C16 Zr2Ni (space group I4/mcm), +3% biaxial strain in the (100) plane
functional: CHGNet 0.3.0 (machine-learned potential)
mean atomic volume: 18.8 Å³/atom
measured: unstrained Zr2Ni (I4/mcm): volume = 18.47 Å³/atom (diffraction)

B7P3Sb4 (space group R3m)
functional: PW91
mean atomic volume: 15.8 Å³/atom

α-NiS (space group P63/mmc), +3.6% biaxial strain in the (0001) plane
functional: r2SCAN
mean atomic volume: 13.7 Å³/atom
measured: unstrained NiS (P63/mmc): volume = 13.71 Å³/atom (300 K, diffraction)

GaScN2 (space group Cm)
functional: PBE
mean atomic volume: 13.1 Å³/atom

MgHgSeTe (space group R3m), -3% uniaxial strain along [1-100]
functional: MACE-MPA-0 (machine-learned potential)
mean atomic volume: 31.9 Å³/atom

MoSi (space group P213)
functional: r2SCAN
mean atomic volume: 14.4 Å³/atom

γ-P3N5 (space group Imm2)
functional: PET-OMat-S (machine-learned potential)
mean atomic volume: 9.7 Å³/atom
measured: volume = 9.25 Å³/atom (diffraction)

SnSSe (space group R3m)
functional: r2SCAN
mean atomic volume: 25.4 Å³/atom

half-Heusler TiCoSb, uniaxial [110] strain of +1.2%
functional: optB88-vdW
mean atomic volume: 17.1 Å³/atom

TiNbMoSi6 (space group P2), +0.75% (001) biaxial strain
functional: r2SCAN
mean atomic volume: 14.1 Å³/atom

Ta3Nb3Ga4 (space group Amm2)
functional: MACE-MPA-0 (machine-learned potential)
mean atomic volume: 16.9 Å³/atom

Ga3Al4As7 (space group R3m), R3m atomic arrangement with 43% mixed pairs
functional: GFN1-xTB (tight binding)
mean atomic volume: 22.6 Å³/atom

CaCO3 (space group Pnma)
functional: PBE
mean atomic volume: 12.9 Å³/atom
measured: volume = 11.35 Å³/atom (diffraction)

YTlO3 (space group R32)
functional: AM05
mean atomic volume: 14.6 Å³/atom

NaCsGeCl6 (space group F-43m), +0.8% (110) biaxial strain
functional: CHGNet 0.3.0 (machine-learned potential)
mean atomic volume: 31.5 Å³/atom

Cu2CoAuP2 (space group Pmn21)
functional: PET-OMat-S (machine-learned potential)
mean atomic volume: 14.3 Å³/atom

gamma-Si3N4
functional: PBEsol
mean atomic volume: 8.3 Å³/atom
measured: Si3N4 (P63/m): volume = 10.42 Å³/atom (diffraction)

V2CN (space group P4/mmm)
functional: PET-MAD-S 1.6 (machine-learned potential)
mean atomic volume: 8.8 Å³/atom

Li2PtGa (space group F-43m)
functional: LDA
mean atomic volume: 13.1 Å³/atom
measured: volume = 13.97 Å³/atom (diffraction)

InAl3N4 (space group P3m1), pressure: 8 GPa
functional: r2SCAN+D3(BJ)-ATM
mean atomic volume: 11.1 Å³/atom

L12 CoNi3 (space group Pm-3m)
functional: EAM (force field)
mean atomic volume: 11.0 Å³/atom

PdIn2Zn (space group Pmm2)
functional: MACE-MPA-0 (machine-learned potential)
mean atomic volume: 19.3 Å³/atom

In3Al2P5 (space group R3m)
functional: PBE
mean atomic volume: 24.1 Å³/atom

CuAu-I ordered InGaAs2 (space group P-4m2)
functional: revPBE+D3(BJ)
mean atomic volume: 25.3 Å³/atom

Ag3Sb (space group Pmmn), +3% (010) biaxial strain
functional: PET-MAD-S 1.6 (machine-learned potential)
mean atomic volume: 19.9 Å³/atom
measured: unstrained Ag3Sb (Pmmn): volume = 19.03 Å³/atom (diffraction)

6H-SiC (space group P63mc), started as P63mc (form 2)
functional: Tersoff (force field)
mean atomic volume: 10.4 Å³/atom
measured: volume = 10.36 Å³/atom (6-layer polytype, diffraction)

vacancy-ordered double perovskite Cs2SnI6
functional: PET-OMat-S (machine-learned potential)
mean atomic volume: 48.8 Å³/atom
measured: volume = 43.67 Å³/atom (293 K, diffraction)

ZrWMo2N4 (space group P2/m), +3% uniaxial strain along [010]
functional: PBEsol
mean atomic volume: 10.5 Å³/atom

Ta (space group Im-3m)
functional: r2SCAN
mean atomic volume: 18.1 Å³/atom
measured: volume = 18.01 Å³/atom (diffraction)

NaLiS (space group P63/mmc)
functional: PET-OMAD-S+D3(BJ) (machine-learned potential)
mean atomic volume: 16.0 Å³/atom

BaSrF2Cl2 (space group Imma), uniaxial [010] strain of +0.5%
functional: PBE+D3(BJ)
mean atomic volume: 21.8 Å³/atom

Zn2PbP2 (space group P-4m2)
functional: PBE
mean atomic volume: 20.1 Å³/atom